Simulation summary

| formula | symmetry | system | method | remark | result | lab value |
|---|---|---|---|---|---|---|
| BaVO3 | C2221, orthorhombic | - | r2SCAN+U | - | total magnetic moment per atom 0.20 μ_B/atom | - |
| Lu5Y5Ni4Pt4Cu2Pb2Sb8 | I-4, tetragonal | - | r2SCAN meta-GGA | - | bulk modulus 98 GPa | - |
| MgIn3SnP5 | C2221 | - | r2SCAN+rVV10 | - | atomic volume 25.2 Å^3/atom | - |
| Ni2ZnGe | Fm-3m | - | r2SCAN meta-GGA | - | modulus of rigidity (G) 43 GPa; Young's modulus 119 GPa | - |
| Li2Sr2Ca2Ge2Te4Se3 | R-3m | - | r2SCAN meta-GGA | - | high-frequency dielectric constant 8.42 | - |
| HgHf3Te6 | R3m, rhombohedral | - | r2SCAN+rVV10 | only rough, in a semimetal | middle principal plasma frequency normalised by the highest 1 | - |
| BaPbTi2O6 | Amm2, orthorhombic | - | r2SCANh | without LO-TO splitting | top zone-centre optical mode 696 cm-1 | - |
| Ga3AlO6 | R3 | - | r2SCAN meta-GGA | - | mass density 5.90 g/cm3; E_hull (compound itself excluded from the hull) 19 meV atom⁻¹; E_coh per atom 5.29 eV/atom | - |
| ScAsS | C2/m, monoclinic | - | r2SCAN meta-GGA | - | mass density 4.25 g/cm3; E_coh per atom 4.65 eV/atom; density of states at the Fermi level 0.208 per eV per atom | - |
| KAl3SnP4 | R3m, rhombohedral | - | r2SCAN+rVV10 | - | total magnetic moment per atom 0.00 μ_B/atom | - |
| Y3InO4Br2 | P4/mmm, tetragonal | - | HSE06 hybrid DFT | - | calculated minimum direct band gap 2.21 eV | - |
| LaZn2Al2 | I4/mmm | no spin | r2SCAN meta-GGA | - | atomic volume 20.1 Å^3/atom | LaZn2Al2 (I4/mmm): volume = 20.29 Å³/atom (diffraction) |